When a neutral missing palladium atom (VPd) in LaIrPdGa2 (#129) (30-atom cell) is calculated with GGA-PBEsol, the electronic density of states near the Fermi level (within about 0.4 eV) is 0.674 states/eV per atom. When Pd2Pt5Au3Ag (Cm) is calculated with r²SCAN, the electronic density of states near the Fermi level (within about 0.4 eV) is 1.028 states/eV per atom and the ΔE_mix vs. C2/m Pd2Au8Ag and C2/m Pd2Pt8Ag is 50.00 meV/atom. We ran r²SCAN on GeAs5 (C2/m) and found that its electronic density of states near the Fermi level (within about 0.4 eV) is 0.397 states/eV per atom. We ran GGA-PBEsol on tellurium-site iodine (ITe) in ordered YTe0.5Se0.5 (#99) (1 in 8) and found that its electronic density of states near the Fermi level (within about 0.4 eV) is 0.504 states/eV per atom. We ran r²SCAN on a neutral Ba interstitial in Ba2Pt6GaAs (R-3m) (30-atom cell) and found that its electronic density of states near the Fermi level (within about 0.4 eV) is 0.310 states/eV per atom. We ran HSE on NiPt (#26) and found that its electronic density of states near the Fermi level (within about 0.4 eV) is 0.330 states/eV per atom, its DOS spin polarization near EF is -33.95 % and its max. atomic spin moment ms is 1.321 μB. In the lab, Ni0.5Pt0.5 (alloy, Fm-3m) shows an ordered moment of 0.28 μB (for Ni, magnetic diffuse neutron scattering). When scandium-site magnesium (MgSc) in Sc2Pd4ZnIn (#166) (1 in 8) is calculated with HSE12s, the electronic density of states near the Fermi level (within about 0.4 eV) is 0.410 states/eV per atom. When Mo substituting for Ir in NbIr3 (Pm-3m) (1 in 24) is calculated with HSE, the electronic density of states near the Fermi level (within about 0.4 eV) is 0.296 states/eV per atom. When Hf4S3Se4Te (#156) is calculated with optPBE-vdW, the electronic density of states near the Fermi level (within about 0.4 eV) is 0.208 states/eV per atom. We ran HSE on a neutral scandium-on-zinc antisite defect (ScZn) (site 1 of 3) in ScAu4Zn3 (#123) (32-atom cell) and found that its electronic density of states near the Fermi level (within about 0.4 eV) is 0.346 states/eV per atom. When nitrogen-site boron (BN) (next to 3 Hf and 3 Zr) in Hf3Zr4TiN8 (#166) (1 in 16) is calculated with HSE, the electronic density of states near the Fermi level (within about 0.4 eV) is 0.275 states/eV per atom. When PdCu2Au4 (P4/mmm) is calculated with r²SCAN, the electronic density of states near the Fermi level (within about 0.4 eV) is 0.269 states/eV per atom. When a neutral missing nickel atom (VNi) in Ni4AuAl3 (#123) (32-atom cell) is calculated with r²SCAN, the electronic density of states near the Fermi level (within about 0.4 eV) is 0.454 states/eV per atom. When MgIrP (Pnma) is calculated with GGA-PBEsol, the electronic density of states near the Fermi level (within about 0.4 eV) is 0.324 states/eV per atom. When a neutral tellurium-on-germanium antisite defect (TeGe) (site 3 of 4) in Cu2GeTe3 (#1) (24-atom cell) is calculated with mBEEF, the electronic density of states near the Fermi level (within about 0.4 eV) is 0.367 states/eV per atom. When a neutral gold-on-silver antisite defect (AuAg) in Au2Ag (#62) (24-atom cell) is calculated with r²SCAN, the electronic density of states near the Fermi level (within about 0.4 eV) is 0.250 states/eV per atom. We ran GGA-PBEsol on KRuO3 (#166) and found that its electronic density of states near the Fermi level (within about 0.4 eV) is 0.372 states/eV per atom. When CuNiO2 (I4122) is calculated with r2SCAN+rVV10, the electronic density of states near the Fermi level (within about 0.4 eV) is 0.506 states/eV per atom and the ΔE_mix vs. P42/mmc CuO and P42/mmc NiO is 7.016 meV/atom. When copper-site zinc (ZnCu) in Sr2Cu2CoO2S2 (#139) (1 in 8) is calculated with vdW-DF2, the electronic density of states near the Fermi level (within about 0.4 eV) is 0.254 states/eV per atom, the DOS spin polarization near EF is -62.22 %, the M_tot per cell is 4.03 μB and the max. atomic spin moment ms is 0.930 μB. When a neutral germanium-on-carbon antisite defect (GeC) (site 7 of 7) in Sn2Si6C7Ge (#160) (48-atom cell) is calculated with vdW-DF2, the electronic density of states near the Fermi level (within about 0.4 eV) is 0.098 states/eV per atom. We ran AM05 on a neutral manganese-on-iron antisite defect (MnFe) in Sc2Mn3Fe (#194) (36-atom cell) and found that its electronic density of states near the Fermi level (within about 0.4 eV) is 1.205 states/eV per atom, its DOS spin polarization near EF is 3.02 %, its M_tot per cell is 9.169 μB and its max. atomic spin moment ms is 2.005 μB. We ran HSE on tellurium-site sulfur (STe) (8-fold site) in Y7Co2Te2 (#44) (1 in 6) and found that its electronic density of states near the Fermi level (within about 0.4 eV) is 0.619 states/eV per atom. When chromium-site tungsten (WCr) in C11b Cr2Al (#139) (1 in 18) is calculated with r²SCAN, the electronic density of states near the Fermi level (within about 0.4 eV) is 0.717 states/eV per atom. When aluminum-site tin (SnAl) in Rh6Al2B (#225) (1 in 8) is calculated with optB88-vdW, the electronic density of states near the Fermi level (within about 0.4 eV) is 0.735 states/eV per atom. When a neutral platinum-on-molybdenum antisite defect (PtMo) (site 5 of 5) in WMo8Pt3 (#10) (24-atom cell) is calculated with r²SCAN, the electronic density of states near the Fermi level (within about 0.4 eV) is 0.740 states/eV per atom. When ScNiPt4 (#65) is calculated with GGA-PBEsol, the electronic density of states near the Fermi level (within about 0.4 eV) is 0.818 states/eV per atom. We ran GGA-PBEsol on Ti2MnIr2CuGa2 (#115) and found that its electronic density of states near the Fermi level (within about 0.4 eV) is 0.388 states/eV per atom. When scandium-site tungsten (WSc) in ScZr2Fe (#62) (12.5% W) is calculated with HSE, the electronic density of states near the Fermi level (within about 0.4 eV) is 0.740 states/eV per atom. We ran OFR2 on Hf2FeCo6 (#12) and found that its electronic density of states near the Fermi level (within about 0.4 eV) is 1.200 states/eV per atom, its DOS spin polarization near EF is -53.12 % and its max. atomic spin moment ms is 2.255 μB. When a neutral missing antimony atom (VSb) (site 1 of 3) in Sr2PtNi3Sb4 (#115) (30-atom cell) is calculated with optB88-vdW, the electronic density of states near the Fermi level (within about 0.4 eV) is 0.597 states/eV per atom. We ran GGA-PBEsol on Zn substituting for Al (next to 6 Ni) in Pt2Ni2Cu2Al9 (P-3m1) (1 in 27) and found that its electronic density of states near the Fermi level (within about 0.4 eV) is 0.223 states/eV per atom. When bismuth-site silicon (SiBi) in GeBiTe3 (#11) (12.5% Si) is calculated with HSE, the electronic density of states near the Fermi level (within about 0.4 eV) is 0.399 states/eV per atom.